{"formula": "Ta5AgIn4", "sg": "P4/mmm", "case": "at 16 GPa", "xc": "r2SCAN meta-GGA", "remark": "doubtful", "reflectivity R(λ = 589 nm) [%]": 59.49, "n(589 nm)": 2.362, "imaginary part of the refractive index at 589 nm": 3.467, "imaginary part of the refractive index at 193 nm": 2.365}
{"formula": "rhombohedral SrZnSi₂O₆", "sg": "R3̄, no. 148", "xc": "PBEsol+D3", "hole effective mass (harmonic mean over directions) [m_e]": 1.764}
{"formula": "trigonal Ta₂TiSi₂C₅", "sg": "P3m1, no. 156", "case": "pressurized to 10 GPa", "xc": "r2SCAN meta-GGA", "DOS near E_F (about ±0.2 eV) [states/eV per atom]": 0.314}
{"formula": "monoclinic CoPt₃Pd₄", "sg": "C2/m, no. 12", "xc": "EAM (force field)", "B_0 [GPa]": 259}
{"formula": "brookite TiO2", "sg": "Pbca", "case": "+1.5% uniaxial strain along [100]", "xc": "PET-MAD-S 1.6+D3(BJ) (machine-learned potential)", "V/N [Å³ per atom]": 11, "experiment": "unstrained TiO2 (Pbca): volume 10.72 Å³/atom (diffraction)"}
{"formula": "rhombohedral Sc₄AgGa₂In", "sg": "R3̄m, no. 166", "xc": "SOGGA", "V/N [Å³ per atom]": 19}
{"formula": "Ba3Sc2ZrO9", "sg": "P-3m1", "xc": "vdW-DF-cx", "remark": "doubtful: it includes the strain energy of another functional's geometry", "E_form [eV/atom]": -3.3}
{"formula": "tetragonal PtPd₃Ni₄", "sg": "I4/mmm, no. 139", "case": "(001)-plane biaxial strain: -1.5%", "xc": "DFT (PBEsol)", "V/N [Å³ per atom]": 13}
{"formula": "monoclinic Hf₂TiTaO₈", "sg": "C2/m, no. 12", "xc": "DFT (PBEsol)", "E_form [eV/atom]": -3.3}
{"formula": "tetragonal Pt₂NiZn", "sg": "I4/mmm, no. 139", "case": "ferromagnetic (110) planes stacked antiferromagnetically", "xc": "HSE06 hybrid DFT", "remark": "doubtful: it includes the strain energy of another functional's geometry", "E − E(FM start) [meV per Ni atom]": 59.86}
{"formula": "rhombohedral Zr₄CrN₅", "sg": "R3̄m, no. 166", "case": "[0001] axis strained uniaxially by +1.2%", "xc": "r2SCAN meta-GGA", "DOS near E_F (about ±0.2 eV) [states/eV per atom]": 0.283, "spin polarisation near the Fermi level [%]": -18.60, "maximum local spin moment [μB]": 2.411}
{"formula": "K5AuO2Se", "sg": "P4/mmm", "xc": "MACE-MPA-0 (machine-learned potential)", "G_VRH [GPa]": 11.44, "E_VRH [GPa]": 29.43, "C11 [GPa]": 39.15, "C12 [GPa]": 7.58, "C13 [GPa]": 13.46, "C33 [GPa]": 67.97}